Computed values

Q: What does GGA-PBE give for intermetallic La2Ag3Pd3Al4 [Amm2, #38]?
A: The volumetric mass density is 7.260 g cm⁻³, the mean nearest-neighbor separation is 2.738 angstrom, the cell length a is 8.918 angstrom, the cell length b is 5.424 angstrom, the unit-cell parameter c is 9.727 angstrom and the avg. 1NN shell distance (Pd site) is 2.769 angstrom.

Q: What does r2SCAN+D3(BJ) give for Nb4S3Te5 [Pm]?
A: The volumetric mass density is 6.183 g cm⁻³, the mean nearest-neighbor separation is 2.601 angstrom, the cell length a is 6.115 angstrom, the cell length b is 3.551 angstrom, the unit-cell parameter c is 13.70 angstrom and the interaxial angle β in the conventional cell is 93.01 degrees.

Task: estimate the GGA-PBEsol result for Co2Si [Pnma].
Answer: volumetric mass density 7.885 g cm⁻³, mean nearest-neighbor separation 2.281 angstrom, cell length a 4.804 angstrom, cell length b 3.671 angstrom, unit-cell parameter c 6.971 angstrom and average nearest-neighbor distance at the 13-coordinate Co site 2.488 angstrom
In experiments on it, the density is 7.42 g/cm³ (α (orthorhombic)) and a = 4.918, b = 3.738, c = 7.109 Å (diffraction, on the paper's own axes).

Task: estimate the GGA-PBEsol result for Ni2AsI [R3m, #160].
Answer: volumetric mass density 6.524 g cm⁻³, mean nearest-neighbor separation 2.298 angstrom, cell length a 3.855 angstrom, unit-cell parameter c 18.94 angstrom and avg. 1NN shell distance (Ni site) 2.282 angstrom

Q: What does GGA-PBEsol give for the magnesium zinc oxide MgZn2O3 [P3m1, #156]?
A: The volumetric mass density is 4.735 g cm⁻³, the mean nearest-neighbor separation is 1.973 angstrom, the cell length a is 3.236 angstrom, the unit-cell parameter c is 15.70 angstrom and the average nearest-neighbor distance at the 4-coordinate O site is 1.976 angstrom.

Q: What does GGA-PBEsol give for the gallium aluminum antimonide GaAl5Sb6 [P3m1, #156]?
A: The volumetric mass density is 4.429 g cm⁻³, the mean nearest-neighbor separation is 2.665 angstrom, the cell length a is 4.359 angstrom, the unit-cell parameter c is 21.31 angstrom and the average nearest-neighbor distance at the 4-coordinate Sb site is 2.667 angstrom.

Task: estimate the r²SCAN result for lithium hexafluoroarsenate [R-3, #148].
Answer: volumetric mass density 3.051 g cm⁻³, mean nearest-neighbor separation 1.792 angstrom, cell length a 8.281 angstrom, unit-cell parameter c 5.384 angstrom and average nearest-neighbor distance at the 12-coordinate Li site 2.701 angstrom
Experiment gives it a = 5.016, c = 13.028 Å (powder XRD).

Q: What does GGA-PBEsol give for intermetallic Re3Co3Pt2 [P-6m2, #187]?
A: The volumetric mass density is 17.82 g cm⁻³, the mean nearest-neighbor separation is 2.577 angstrom, the cell length a is 5.383 angstrom, the unit-cell parameter c is 4.179 angstrom and the average nearest-neighbor distance at the 12-coordinate Co site is 2.640 angstrom.

Task: estimate the GGA-PBEsol result for the strontium calcium hafnium oxide SrCaHf2O6 [Fm-3m, #225].
Answer: volumetric mass density 7.102 g cm⁻³, mean nearest-neighbor separation 2.209 angstrom, cell length a 8.159 angstrom and average nearest-neighbor distance at the 6-coordinate Hf site 2.040 angstrom

Task: estimate the r2SCAN+D3(BJ) result for W2SSe2Te [P3m1, #156] (P3m1 order with 17% unlike pairs).
Answer: volumetric mass density 9.042 g cm⁻³, mean nearest-neighbor separation 2.526 angstrom, cell length a 3.320 angstrom and unit-cell parameter c 26.37 angstrom

Q: What does GGA-PBEsol give for the tin carbide SnC2 [P-3m1, #164]?
A: The volumetric mass density is 6.108 g cm⁻³, the mean nearest-neighbor separation is 1.680 angstrom, the cell length a is 3.308 angstrom, the unit-cell parameter c is 8.187 angstrom and the average nearest-neighbor distance at the 3-coordinate Sn site is 2.120 angstrom.

Task: estimate the rev-vdW-DF2 result for CuGe2SnTe5 [P3m1, #156].
Answer: volumetric mass density 6.638 g cm⁻³, mean nearest-neighbor separation 2.857 angstrom, cell length a 4.150 angstrom, unit-cell parameter c 16.20 angstrom and average nearest-neighbor distance at the 3-coordinate Cu site 2.706 angstrom

Q: What does GGA-PBE give for the potassium lithium zirconium nitride KLiZrN2 [P-4m2, #115]?
A: The volumetric mass density is 3.070 g cm⁻³, the mean nearest-neighbor separation is 2.263 angstrom, the cell length a is 3.798 angstrom, the unit-cell parameter c is 6.199 angstrom and the average nearest-neighbor distance at the 4-coordinate Zr site is 2.104 angstrom.

Q: What does r²SCAN give for potassium hexachlorotungstate(IV) [Fm-3m, #225] (-1% biaxial strain in the (001) plane)?
A: The volumetric mass density is 3.408 g cm⁻³, the mean nearest-neighbor separation is 2.601 angstrom, the minimum first-shell coordination distance d_min of Cl is 2.364 angstrom, the longest center-to-vertex distance in the Cl coordination polyhedron is 2.374 angstrom and the strain component in the direction normal to (001) is 1.125 %.

Task: estimate the GGA-PBEsol result for the niobium manganese selenide Nb3MnSe6 [P6322, #182].
Answer: volumetric mass density 6.848 g cm⁻³, mean nearest-neighbor separation 2.551 angstrom, cell length a 5.985 angstrom, unit-cell parameter c 12.63 angstrom and average nearest-neighbor distance at the 6-coordinate Mn site 2.537 angstrom

Q: What does GGA-PBE give for Mg6As2BiSb [Ama2]?
A: The volumetric mass density is 3.777 g cm⁻³, the mean nearest-neighbor separation is 2.733 angstrom, the cell length a is 9.148 angstrom, the cell length b is 9.077 angstrom and the unit-cell parameter c is 13.27 angstrom.

Task: estimate the GGA-PBE result for TaVSe5 [C2/m].
Answer: volumetric mass density 4.594 g cm⁻³, mean nearest-neighbor separation 2.378 angstrom, cell length a 9.853 angstrom, cell length b 8.415 angstrom, unit-cell parameter c 10.99 angstrom and interaxial angle β in the conventional cell 96.17 degrees

Task: estimate the GGA-PBEsol result for Ti4C3N [Pm-3m, #221] (-0.8% biaxial strain in the (001) plane).
Answer: volumetric mass density 5.213 g cm⁻³, mean nearest-neighbor separation 2.118 angstrom, minimum first-shell coordination distance d_min of N 2.118 angstrom, longest center-to-vertex distance in the N coordination polyhedron 2.143 angstrom and strain component in the direction normal to (001) 0.359 %

Task: estimate the r²SCAN result for ilmenite-type sodium niobate.
Answer: volumetric mass density 4.267 g cm⁻³, mean nearest-neighbor separation 1.982 angstrom, cell length a 5.341 angstrom, unit-cell parameter c 15.49 angstrom and shortest interatomic distance involving Nb 1.890 angstrom
In the lab, NaNbO3 (R-3) shows a = 5.335, c = 15.611 Å (diffraction). In the lab, NaNbO3 (lueshite, Pbcm) shows a density of 4.44 g/cm³.

Task: estimate the GGA-PBE result for the tantalum vanadium carbide Ta5VC6 [Pmmm, #47].
Answer: volumetric mass density 13.01 g cm⁻³, mean nearest-neighbor separation 2.203 angstrom, cell length a 3.137 angstrom, cell length b 4.447 angstrom, unit-cell parameter c 9.406 angstrom and average nearest-neighbor distance at the 6-coordinate V site 2.193 angstrom

Task: estimate the r²SCAN result for the magnesium cadmium tin sulfide MgCd2SnS4 [P3m1, #156].
Answer: volumetric mass density 3.877 g cm⁻³, mean nearest-neighbor separation 2.542 angstrom, cell length a 4.124 angstrom, unit-cell parameter c 14.43 angstrom and average nearest-neighbor distance at the 4-coordinate Sn site 2.818 angstrom

Task: estimate the rev-vdW-DF2 result for SnPbSSe [Pm].
Answer: volumetric mass density 6.728 g cm⁻³, mean nearest-neighbor separation 2.749 angstrom, cell length a 4.367 angstrom, cell length b 4.212 angstrom, unit-cell parameter c 11.72 angstrom and interaxial angle β in the conventional cell 90.25 degrees

Q: What does GGA-PBEsol give for Pb2SeTe [C2/m, #12] (P2/m order with 50% unlike pairs)?
A: The volumetric mass density is 8.417 g cm⁻³ and the mean nearest-neighbor separation is 3.096 angstrom.

Q: What does GGA-PBEsol give for KGaSnO4 [P63]?
A: The volumetric mass density is 3.854 g cm⁻³, the mean nearest-neighbor separation is 1.992 angstrom, the cell length a is 5.485 angstrom, the unit-cell parameter c is 9.643 angstrom and the average nearest-neighbor distance at the 4-coordinate Sn site is 1.950 angstrom.